First-principles data

Crystal	Symmetry	System	measured	Theory	Remark	V/N [Å³/atom]
HfRu2Sb	P4/mmm, no. 123	-	-	MS2	-	16
BaCo2O6	P-31m, no. 162	-	-	DFT-r2SCAN	-	13
LaNiSiN	P4/nmm, no. 129	-	-	DFT-PBEsol	-	15
Mo5W	Cmmm, no. 65	-	-	DFT-r2SCAN	-	16
MgO2	Pa-3	-4.5% biaxial strain in the (001) plane	-	optB88-vdW	-	9
MnPd2Ga	Fm-3m, no. 225	-	-	DFT-r2SCAN	-	15
MgBe2ZnS4	P-42m	-	-	SOGGA	-	17
Fe3Zn	Pm-3m, no. 221	-	-	DFT-PBEsol	-	11
LaIrZn	P-6m2, no. 187	-	-	PET-OMat-S (machine-learned potential)	-	22
K3SH	Pm-3m	-	-	SCAN+rVV10	-	25
zinc-blende beryllium monoxide	-	under 4 GPa pressure	BeO (P63mc) at ambient pressure: volume 6.90 Å³/atom (diffraction)	vdW-DF3-opt1	-	7
Mg3Hf3NiPd5	Cmm2, no. 35	under 8 GPa pressure	-	HSE12s	-	16
NaAu2AlF6	R-3, no. 148	-	-	DFT-PBEsol	-	13
HfTi2Zn	P4/mmm, no. 123	-	-	DFT-PBEsol	-	17
Ag2PbBr4	C2/m	+0.75% biaxial strain in the (010) plane	-	DFT-r2SCAN	doubtful: it relaxed to a cell whose proportions differ from the given one's by over 8%	32
LaCrO4 (lanthanum chromate(V))	I4_1/a, no. 88	-	-	MACE-MPA-0 (machine-learned potential)	-	14
FePd2Rh	I-4m2, no. 119	under 4 GPa pressure	-	SevenNet-l3i5 (machine-learned potential)	-	14
CoRu7	Fm-3m, no. 225	-	-	TM	-	13
thortveitite-type scandium digermanate	-	(100) biaxial strain, ε = +3%	-	DFT-r2SCAN	-	13
PtI2Br2	P2/m, no. 10	-	-	optB88-vdW	-	30
Be2Zn2TeSe3	Pm, no. 6	(100) biaxial strain, ε = +2%	-	DFT-HSE06	-	22
Hf2Ge	I4/mcm, no. 140	(001) biaxial strain, ε = -3%	-	r2SCAN+SOC	-	18
Bi2SSe2	R-3m, no. 166	-	-	optB86b-vdW	-	28
LuSc3S4F4	I4mm, no. 107	(110) biaxial strain, ε = +0.75%	-	SevenNet-0+D3(BJ) (machine-learned potential)	-	14